compound, space group, system, theory, remark, result, lab value
tetragonal Ag4Zn5(100) surface, "I4/mmm, #139", film 16.5 angstroms in thickness, GGA-PBEsol, -, work function 4.26 eV, -
tetragonal CaHfMg14, "P4/mmm, #123", "neutral Mg vacancy (VMg) (site 4 of 5), supercell size: 32 atoms", LAK, -, electronic DOS in a window of about ±0.4 eV centered on the Fermi energy 0.528 states/eV per atom, -
BaRh2Zn, R-3m, -, HSE06 hybrid DFT, -, bulk elastic modulus 77 GPa, -
orthorhombic MoNb2S8V, "Pmm2, #25", -, HSE06+D3(BJ), -, maximum local spin moment 1.418 μB, -
rhombohedral cadmium cyanamide, "R-3m, #166", "As-on-N substitution (AsN), 1 in every 16 substituted", RS-DDH, -, calculated max. energy gap near EF 3.187 eV; calculated E_gap (HOMO-LUMO) 3.187 eV, -
orthorhombic Se4SnZr, "Cmc21, #36", -, r2SCAN+D3(BJ), -, average volume per atom 26.5 Å³ per atom, -
orthorhombic GaMo2Ta4Zn3, "Amm2, #38", -, PET-OMAD-S (machine-learned potential), -, formation energy from the elements -0.01 eV atom⁻¹, -
hexagonal AuHfIn, "P-6m2, #187", -, r2SCAN+rVV10, -, average volume per atom 19.7 Å³ per atom, -
SrPtCuAs2, P4/nmm, "(100) surface, 8.7 Å film", r2SCAN+SOC, doubtful: it includes the strain energy of another functional's geometry, surface energy 0.80 J/m^2, -
hexagonal GeMn3Sc2, "P63/mmc, #194", -, GGA-PBEsol, -, average volume per atom 14.0 Å³ per atom, -
Cd4SiSe6, Cc, "Te substituting for Se (site 2 of 6), 1 in 24", r2SCAN meta-GGA, -, lattice constant a 13.01 angstrom; b 7.443 angstrom; length of lattice vector c 13.04 angstrom; mean distance between the dopant and the closest atom 2.488 angstrom; volumetric strain based on volume per atom 0.968 %, -
AgBSe2, -, "neutral Se vacancy (VSe) (4-fold site) in a sheet, pure-element reservoirs, 32-atom supercell", SevenNet-l3i5 (machine-learned potential), -, defect formation enthalpy ΔHf 1.01 eV, -
Hf2Ti2N3, C2/m, -, GGA-PBEsol, -, lowest Γ-point phonon frequency excluding acoustic modes (imaginary reported as negative) 125.7 cm-1, -
tetragonal CrNbRuTa, "P4mm, #99", -, MACE-MPA-0 (machine-learned potential), -, formation energy from the elements -0.23 eV atom⁻¹, -
BaRhSbO6, P312, "S substituting for O, 16.7% S", TASK, -, net spin magnetisation per cell 2 μB; maximum local spin moment 1.045 μB, -
rhombohedral Ag4Se5Sn2(10-11) surface, "R-3m, #166", film 3.6 angstroms in thickness, BLYP, -, electronic DOS in a window of about ±0.2 eV centered on the Fermi energy 0.734 states/eV per atom, -
rhombohedral AlAs4BGa2, "R3m, #160", -, HSE06 hybrid DFT, -, calculated energy gap 0.77 eV, -
Mg4ZrNb3N8, R-3m, "neutral Nb vacancy, 32-atom cell", r2SCAN+SOC, -, electronic DOS in a window of about ±0.4 eV centered on the Fermi energy 0.154 states/eV per atom, -
RbLi2F3, Immm, -, GGA-PBEsol, -, formation energy from the elements -2.84 eV atom⁻¹, -
tetragonal NiSiTh(100) surface, "I41md, #109", film 8.1 angstroms in thickness, HSE06 hybrid DFT, -, electronic DOS in a window of about ±0.2 eV centered on the Fermi energy 0.564 states/eV per atom, -
BaIr2Sn2, Fddd, -, r2SCAN+D3(BJ), -, electronic DOS in a window of about ±0.2 eV centered on the Fermi energy 0.566 states/eV per atom, -
monoclinic hafnium disilicide, "C2/c, #15", -, GGA-PBEsol, -, lattice constant a 3.651 angstrom; b 14.35 angstrom; length of lattice vector c 3.634 angstrom, -
orthorhombic AlGa3Sb4, "I222, #23", "Mg-on-Ga substitution (MgGa) (site 2 of 2), 1 in every 9 substituted", AM05, -, electronic DOS in a window of about ±0.4 eV centered on the Fermi energy 0.382 states/eV per atom, -
tetragonal Co2Fe5Ni, "I4/mmm, #139", "neutral Fe vacancy (VFe) (next to 8 Fe), supercell size: 32 atoms", PBEsol+DMFT, -, largest screened d-shell local moment in the paramagnetic phase 2.471 μB; max. instantaneous d moment 2.724 μB, -
orthorhombic lithium peroxide, "Pnma, #62", -, r2SCAN+rVV10, -, average volume per atom 8.0 Å³ per atom, LiO (P63/mmc): volume 8.47 Å³/atom (diffraction)
trigonal Re8ScU3, "P3m1, #156", -, GGA-PBEsol, -, average volume per atom 17.5 Å³ per atom, -
tetragonal Al2Hf2Ni3Pd, "P-4m2, #115", "neutral Pd-on-Ni antisite defect (PdNi) (site 1 of 3), supercell size: 32 atoms", SG4, -, electronic DOS in a window of about ±0.4 eV centered on the Fermi energy 0.626 states/eV per atom, -
MgScTaO5, Amm2, "F substituting for O (site 2 of 6), 1 in 30", HSE06 hybrid DFT, -, substitution energy 1.87 eV, -
wurtzite gallium(III) nitride, -, "Ca-on-Ga substitution (CaGa), 1 in every 18 substituted", r2SCAN meta-GGA, -, calculated max. energy gap near EF 2.100 eV; calculated E_gap (HOMO-LUMO) 0.000 eV, "undoped GaN (wurtzite, P63mc): band gap 3.4 eV (at Γ)"
ScPd9Ag2, P4/mmm, -, GGA-PBEsol, -, electronic DOS in a window of about ±0.4 eV centered on the Fermi energy 0.836 states/eV per atom, -
Na2ThF6, P-31m, "(11-20) surface, 5.6 Å film", HSE06 hybrid DFT, -, calculated energy gap 8.03 eV, -
TaNbMoMn, F-43m, "neutral Mn-on-Mo antisite, 32-atom cell, from the pure elements", GGA-PBEsol, -, defect formation enthalpy ΔHf -0.14 eV, -